First-principles data

compound; space group; system; method; remark; result; observed
monoclinic La₂ScInO₆; No. 14; -; DD-r²SCANH; -; "calculated largest energy gap near the Fermi level 6.163 eV; calculated energy gap between occupied and unoccupied states 6.163 eV"; -
wolframite-type MgWO4; P2/c; -; DD-r²SCANH; -; "calculated largest energy gap near the Fermi level 5.604 eV; calculated energy gap between occupied and unoccupied states 5.604 eV"; band gap 4.06 eV (wolframite, monoclinic)
monoclinic zirconium germanate; No. 15; -; HSE06; -; "calculated largest energy gap near the Fermi level 5.768 eV; calculated energy gap between occupied and unoccupied states 5.768 eV"; -
monoclinic MgCd₂STe₂; No. 8; Se_Te center (next to 2 Cd and 2 Mg), on 1 of 12 sublattice sites; PBEsol; -; "calculated largest energy gap near the Fermi level 0.962 eV; calculated energy gap between occupied and unoccupied states 0.962 eV"; -
tetragonal ScGeNbO₆; No. 102; Zr_Nb center, on 1 of 4 sublattice sites; r²SCAN+SOC; -; "calculated largest energy gap near the Fermi level 2.654 eV; calculated energy gap between occupied and unoccupied states 0.000 eV"; -
monoclinic ordered MgPbS₁.₅Se₀.₅; No. 6; Sb_S center (site 3 of 3), on 1 of 12 sublattice sites; TM; -; "calculated largest energy gap near the Fermi level 0.498 eV; calculated energy gap between occupied and unoccupied states 0.000 eV"; -
chalcopyrite CuBSe₂; No. 122; In_Cu center, on 1 of 10 sublattice sites; RS-DDH; -; "calculated largest energy gap near the Fermi level 1.097 eV; calculated energy gap between occupied and unoccupied states 0.868 eV"; -
MgPbSnSe3; P3m1; neutral Mg-on-Sn antisite, 54-atom cell; GW (G0W0@r²SCAN); -; "calculated largest energy gap near the Fermi level 0.695 eV; calculated energy gap between occupied and unoccupied states 0.695 eV"; -
monoclinic Sr₂LaInTe₄; No. 10; neutral V_Sr center (site 2 of 2), simulation box of 32 atoms; CAM-B3LYP; doubtful: the k-mesh, or the interpolation on it, may be too coarse; "calculated largest energy gap near the Fermi level 1.711 eV; calculated energy gap between occupied and unoccupied states 0.000 eV"; -
monoclinic ordered Mg₀.₁₂₅Zn₀.₈₇₅S₀.₁₂₅Se₀.₈₇₅; No. 8; neutral Mg_Zn center (site 5 of 5), simulation box of 32 atoms; LDA; -; "calculated largest energy gap near the Fermi level 1.381 eV; calculated energy gap between occupied and unoccupied states 1.381 eV"; -
monoclinic Cd₃Zn₃S₄Te₂; No. 8; -; HSE06; -; "calculated largest energy gap near the Fermi level 1.358 eV; calculated energy gap between occupied and unoccupied states 1.358 eV"; -
La2W2O9; P-1; Ge substituting for W (5-fold site), 1 in 4; GAM; -; "calculated largest energy gap near the Fermi level 1.887 eV; calculated energy gap between occupied and unoccupied states 0.558 eV"; -
trigonal Sn₂GeS₃Se₃; No. 156; -; HSE06+D3(BJ); -; "calculated largest energy gap near the Fermi level 0.921 eV; calculated energy gap between occupied and unoccupied states 0.921 eV"; -
trigonal ordered GaP₀.₆₂₅As₀.₃₇₅; No. 156; neutral P_Ga center (site 3 of 8), simulation box of 48 atoms; HSE06; doubtful; calculated largest energy gap near the Fermi level 0.559 eV; -
InGa5Al2As8; R3m; -; HSEsol; -; "calculated largest energy gap near the Fermi level 0.917 eV; calculated energy gap between occupied and unoccupied states 0.917 eV"; -
stannite Cu₂HgGeS₄; No. 121; Au_Ge center, on 1 of 4 sublattice sites; HSE06; -; "calculated largest energy gap near the Fermi level 0.644 eV; calculated energy gap between occupied and unoccupied states 0.000 eV"; undoped Cu2HgGeS4 (high-temperature orthorhombic, Pmn21): band gap 1.6 eV